1. In4Al2P3Sb3 (space group P3m1): GGA-PBEsol enthalpy of formation -0.1 eV/atom
2. HgTl2SiSe4 (space group I-42m, #121): PET-OMAD-S (machine-learned potential) enthalpy of formation -0.3 eV/atom
3. TaNbCN (space group P-3m1): HSE enthalpy of formation -0.6 eV/atom
4. CdPb4S2Se3 (space group Imm2): GGA-PBEsol volume per atom 35 Å3/atom
5. lanthanum dititanate (space group C2/m, #12): GGA-PBEsol compression modulus 94 GPa
6. ThAg2K2S4 (space group C2/m, #12), uniaxial strain ∥ [100]: +0.8%: SevenNet-0 (machine-learned potential) E(ε) − E(0) 0.262 meV/atom, applied uniaxial stress (σ > 0 for tension) 0.408 GPa
7. SbNS2Cl6 (space group Immm, #71): PET-OMat-S+D3(BJ) (machine-learned potential) (remark: without LO-TO splitting) ω_max(Γ) 1496 cm⁻¹
8. Ga2Zn2Y (space group I4/mmm, #139), pressure: 4.5 GPa: HSE lowest optical phonon frequency at Γ (imaginary shown as negative) 92.76 cm⁻¹
9. ZrSc2Al (space group P4/mmm, #123): GGA-PBEsol (remark: without LO-TO splitting) ω_max(Γ) 270 cm⁻¹
10. GaAuS2 (space group R-3m, #166): PET-OMAD-S (machine-learned potential) elastic modulus C44 6.40 GPa, νH 0.385
11. Mn2SrSb2 (space group P-3m1, #164): GGA-PBEsol (remark: not the ground state) density of states within about 0.2 eV of the Fermi energy 1.208 states/eV per atom, spin polarisation in the vicinity of the Fermi level -51.50 %, largest atomic spin magnetic moment 3.246 μ_B
12. NSe (space group C2/c), at 2 GPa: rVV10 lowest optical phonon frequency at Γ (imaginary shown as negative) 45.71 cm⁻¹
13. Au2Ti (space group I4/mmm, #139), uniaxial strain ∥ [100]: +2.4%: HSE density of states within about 0.2 eV of the Fermi energy 0.312 states/eV per atom, spin polarisation in the vicinity of the Fermi level 33.68 %, largest atomic spin magnetic moment 0.701 μ_B, E(ε) − E(0) -1.653 meV/atom, applied uniaxial stress (σ > 0 for tension) -0.700 GPa
14. NiYSb (space group F-43m, #216), -2.4% (001) biaxial strain: GGA-PBEsol lowest optical phonon frequency at Γ (imaginary shown as negative) 172.2 cm⁻¹, mean phonon thermal conductivity κph at a temperature of 300 K 11.42 W/(m·K), lattice contribution to the thermal conductivity normal to the c axis at 300 K 12.08 W/(m·K), lattice thermal conductivity κL along c at 300 K 10.10 W/(m·K), orientation-averaged phonon thermal conductivity at 300 K for isotopically pure material 11.72 W/(m·K) [expt.: unstrained NiYSb (F-43m): thermal conductivity = 2.3 W/(m K) (300 K, lattice part)]
15. TlKGe2Br6 (space group R3, #146): HSE (remark: without LO-TO splitting) ω_max(Γ) 222 cm⁻¹
16. Sn2HfS6 (space group P-31m, #162), cell parameters taken from HfTi2S6: rVV10 (remark: without LO-TO splitting) ω_max(Γ) 354 cm⁻¹